{"formula": "rock-salt TlBr", "case": "(001)-oriented surface, slab thickness = 6.8 Å", "xc": "DFT (PBE)", "calculated Eg (direct) [eV]": 3.036, "experiment": "bulk TlBr (Pm-3m): smallest direct gap = 3.05 eV (optical)"}
{"formula": "GaVGe2", "sg": "P3m1", "case": "(11-20)-oriented surface, slab thickness = 8.2 Å", "xc": "DFT (PBE)", "N(E) within ~0.2 eV of EF [states/eV per atom]": 0.445}
{"formula": "Ge2SSe", "sg": "P21/m", "case": "sheet, 1 layer", "xc": "rVV10", "electron affinity (EA) [eV]": 3.45}
{"formula": "gamma-CuBr", "sg": "F-43m", "case": "(110) surface, 10.1 Å film", "xc": "PBEsol+D3(BJ)", "ionization potential (IP) [eV]": 5.05}
{"formula": "Cu2S", "sg": "Cmcm", "case": "As substitutional on S, on 1 of 8 sublattice sites", "xc": "DFT (PBE)", "substitution energy [eV]": 0.99}
{"formula": "CoNiAl2", "sg": "P2/m", "case": "Cu substitutional on Ni, 25% Cu substitution", "xc": "DFT (PBE)", "lattice parameter a [angstrom]": 4.225, "cell parameter along the b axis [angstrom]": 2.726, "unit cell dimension c [angstrom]": 4.716, "average distance from the impurity site to the 12 nearest atoms [angstrom]": 2.636, "relative variation of the volume per atom [%]": 0.870}
{"formula": "Si5C", "sg": "P-6m2", "xc": "GFN1-xTB (tight binding)", "N(E) within ~0.4 eV of EF [states/eV per atom]": 0.136}
{"formula": "PbGeF4", "sg": "P2_1", "xc": "rVV10", "ρ [g/cm3]": 6.283, "mean nearest-neighbour distance [angstrom]": 2.113, "lattice parameter a [angstrom]": 5.906, "cell parameter along the b axis [angstrom]": 4.096, "unit cell dimension c [angstrom]": 7.776, "angle β between the conventional lattice vectors a and c [degrees]": 91.05}
{"formula": "Y3In3AlGaN8", "sg": "Cm", "xc": "DFT (PBE)", "ΔEf [eV per atom]": -0.80}
{"formula": "ordered SnS1.5Se0.5", "sg": "P3m1", "case": "neutral Se on the S site (site 3 of 6), 36-atom simulation cell, with respect to the elemental phases", "xc": "DFT-LDA", "remark": "doubtful: it includes the strain energy of another functional's geometry", "formation enthalpy [eV]": 0.22}
{"formula": "Cd3F2BrCl3", "sg": "Fmm2", "xc": "DFT (PBE)", "remark": "doubtful", "directionally averaged hole effective mass (harmonic mean) [m_e]": 1.137}
{"formula": "Ru", "sg": "Fm-3m", "xc": "LAK", "N(E) within ~0.4 eV of EF [states/eV per atom]": 1.137, "ħω_p (directional average) [eV]": 10.37, "(ρλ)_avg over directions [10⁻¹⁶ Ω m²]": 3.597, "experiment": "Ru (P63/mmc): product of resistivity and mean free path = 5.06 10⁻¹⁶ Ω m² (film, by Fuchs' model, Fuchs-Sondheimer fit of resistivity against thickness)"}
{"formula": "InGa2N3", "sg": "P3m1", "case": "neutral Ga on the In site (site 1 of 2), 36-atom simulation cell, with respect to the elemental phases", "xc": "DFT (PBEsol)", "formation enthalpy [eV]": -1.59}
{"formula": "Ca2SrMgSi2", "sg": "P21/c", "case": "La substituting for Ca (8-fold site), 1 in 8", "xc": "PBEsol0", "remark": "doubtful", "total spin magnetic moment of the cell [Bohr magnetons]": 0.000, "largest atomic spin magnetic moment [Bohr magnetons]": 0.003}
{"formula": "CuBS2", "sg": "I-42d", "case": "(110) surface, 5.3 Å film", "xc": "DFT-LDA", "ionization potential (IP) [eV]": 5.77}
{"formula": "Ta3Mo2CrN6", "sg": "P3m1", "case": "O substitutional on N (site 6 of 6), 16.7% O substitution", "xc": "DFT-LDA", "N(E) within ~0.4 eV of EF [states/eV per atom]": 0.477}
{"formula": "antifluorite Li2Te", "sg": "Fm-3m", "xc": "DFT (PBE)", "calculated band gap Eg [eV]": 2.46}
{"formula": "ordered RuP0.5As0.5", "sg": "Pmc2_1", "case": "(010)-oriented surface, slab thickness = 19.4 Å", "xc": "SevenNet-l3i5 (machine-learned potential)", "surface energy σ [J m⁻²]": 1.57}
{"formula": "LaNi2P2", "sg": "I4/mmm", "case": "S substituting for P, 25% S", "xc": "r2SCAN meta-GGA", "N(E) within ~0.4 eV of EF [states/eV per atom]": 0.651}
{"formula": "ZrSnS4", "sg": "P2/m", "xc": "MACE-MPA-0+D3(BJ) (machine-learned potential)", "G_VRH [GPa]": 24.40, "Young's modulus E in the Hill approximation [GPa]": 62.42, "ν (Hill average)": 0.279}
{"formula": "ordered W0.5Mo0.5", "sg": "C2/m", "case": "Mn substitutional on W (next to 4 Mo and 4 W), on 1 of 12 sublattice sites", "xc": "r2SCAN meta-GGA", "N(E) within ~0.4 eV of EF [states/eV per atom]": 0.529, "spin polarization P close to the Fermi level [%]": 8.15, "total spin magnetic moment of the cell [Bohr magnetons]": 2.98, "largest atomic spin magnetic moment [Bohr magnetons]": 3.280}
{"formula": "WMoGeSi3", "sg": "P4mm", "case": "(110) surface, 4.6 Å film", "xc": "DFT (PBE)", "mean nearest-neighbour distance [angstrom]": 2.553, "slab thickness between the outermost nuclei [angstrom]": 2.699, "shortest interatomic distance [angstrom]": 2.495}
{"formula": "ordered Ta0.5Nb0.5C", "sg": "C2/m", "case": "(010)-oriented surface, slab thickness = 6.3 Å", "xc": "r2SCAN meta-GGA", "work function φ [eV]": 4.04}
{"formula": "TaMoS3Se", "sg": "P3m1", "case": "neutral vacancy on the Ta sublattice, 24-atom simulation cell, with respect to the elemental phases", "xc": "rev-vdW-DF2", "formation enthalpy [eV]": 5.41}